Formula; Space group; Case; Functional; Remark; Result; observed
Ir₅Y₆; Immm; -; r2SCAN+rVV10; -; "density 10.60 g/cm³; energy above competing phases 11 meV/atom; cohesive energy 6.64 eV/atom; states at Fermi level 0.409 per eV per atom"; -
B20 CoSi; P213; -; Meep, on r2SCAN; -; "wire-grid extinction ratio at 365 nm 24.6 dB; wire-grid transmittance at 365 nm 67 %"; -
(112) Ga₄Mg₂La surface; Immm; -; r²SCAN; -; work function 3.90 eV; -
kotulskite (PdTe); P63/mmc; -; r²SCAN; -; "logarithmic mean energy of the phonons that couple in r2SCAN 9.4 meV; London penetration depth without defects in r2SCAN 48 nm; coherence length without defects in r2SCAN 75 nm; spread of the superconducting gap over the Fermi surface in r2SCAN 34 %; product of λ and the phonons' mean square energy in r2SCAN 111 meV²"; -
(101̄) Ba₂GeTe₂S₂ surface; P2₁/m; -; r2SCAN+rVV10; -; ionization energy 4.31 eV; -
BiScTe3; R3m; -; HSE06+D3; -; volume 29.9 Å³/atom; -
Ni₃ScSi₂; C2/m; -; r²SCAN; -; energy of formation -0.76 eV/atom; -
SnBa₅I₅; C2/m; -; r²SCAN; -; energy of formation -1.66 eV/atom; -
Sc3As2Se; Immm; (105) surface; r²SCAN; -; work function 3.43 eV; -
ZnPd₆La₂; P3̄m1; -; r²SCAN; -; "product of λ and the phonons' mean square energy in r2SCAN, with any correction for spin-orbit coupling 28 meV²; logarithmic mean energy of the phonons that couple in r2SCAN, with any correction for spin-orbit coupling 11.0 meV"; -
(1̄11) ZrHf₃O surface; P1̄; -; r²SCAN; -; work function 3.31 eV; -
(111) C54-TiSi₂ surface; -; -; PBEsol; -; work function 4.54 eV; TiSi2 (Fddd): work function 3.95 eV
Na₂SnC₄O₈; C2/c; -; r²SCAN; -; volume 12.6 Å³/atom; volume 12.73 Å³/atom (diffraction)
Zr₄ScN; C2/c; -; phonons alone in r2SCAN, at 300 K; -; "mean free path of electrons at 300 K in r2SCAN, with any correction for spin-orbit coupling 1.8 nm; phonon-limited resistivity at 300 K in r2SCAN, with any correction for spin-orbit coupling 151.52 μΩ cm"; -
FeBi₂NaO₆; P2₁; -; r2SCAN+U; -; "largest atomic moment 3.89 μB; magnetisation 0.00 T; lead of parallel spins over the best other order -42 meV per magnetic atom"; -
orthorhombic Ca₂Si; Pnma; -; evGW0 from r2SCAN; -; least direct gap by evGW0 0.99 eV; band gap 0.9 eV (298 K)
ordered CuGaTe₀.₅Se₁.₅; C2; temperature: 900, bands: hse06, carriers: holes, doping: 19; AMSET without the carriers' screening of phonons (r2SCAN's bands fitted to HSE06's, without spin-orbit coupling); -; Seebeck coefficient with 10¹⁹ holes per cm³ at 900 K by AMSET 520 μV/K; -
(0001) 1T-HfS₂ surface; -; -; r2SCAN+rVV10; -; ionization energy 6.68 eV; -
Ti₄CaN₆; Cmcm; -; HSE06; -; "theoretical least direct gap 1.55 eV; density 4.54 g/cm³; energy above competing phases 12 meV/atom"; -
clinokurchatovite (MgCaB₂O₅); -; -; r²SCAN; -; "free path beyond which half of the heat is carried at 300 K by the Boltzmann equation in r2SCAN 30.9 nm; mean lattice thermal conductivity with one isotope of each element at 300 K by the Boltzmann equation in r2SCAN 4.94 W/(m K); share of the heat-carrying phonons' scattering that is by four-phonon collisions at 300 K by the Boltzmann equation in r2SCAN 6.1 %"; -
ordered ZnSnAs₁.₅P₀.₅; C2; -; G0W0 from r2SCAN (with r2SCAN's spin-orbit coupling added); -; "theoretical least direct gap by G0W0 with spin-orbit coupling 0.89 eV; theoretical excess of the least direct gap over the band gap by G0W0 with spin-orbit coupling 0.00 eV"; -
AuBaO₂; C2/m; -; an optimally tuned hybrid (PBE-based, with a spin-orbit correction); -; theoretical excess of the least direct gap over the band gap, by the optimally tuned hybrid 0.25 eV; -
W2Mo3Si3; Ibam; (301) surface; r²SCAN; -; surface energy 2.68 J/m2; -
ScTe₂; Immm; -; r2SCAN+U+rVV10; -; "shear modulus 29 GPa; Young's modulus 74 GPa"; -
Al₃Fe₄; I4/mmm; -; r2SCAN, for the best-conducting or the mean polarisation; above a zero of ε1 at 1.43 eV that is too damped to count; energy of the lowest plasmon for the best-conducting or the mean polarisation 18.50 eV; -
(101̄0) Pd₅GeSb surface; P6₃cm; -; r²SCAN; -; work function 4.73 eV; -
AlRbF₄; P6̄2m; -; r²SCAN; -; electronic permittivity by r2SCAN 1.97; -
MnLaN₃; C2/m; -; r²SCAN; -; energy of formation -0.85 eV/atom; -
(211) Cd₆GeO₈ surface; Fm3̄m; -; r²SCAN; perhaps lowered by a distortion; surface energy 1.33 J/m2; -
HfZr2N4; Pnma; (100) surface; r²SCAN; -; surface energy 1.70 J/m2; -
AuTl2Sn3; Cm; -; r²SCAN; -; "root-mean-square Fermi velocity 7.84 10⁵ m/s; plasma frequency along a 4.90 eV; plasma frequency along b 4.68 eV; plasma frequency along c 4.25 eV"; -
(101̄0) Y₂CTe surface; P6₃/mmc; -; r²SCAN; -; surface energy 0.76 J/m2; -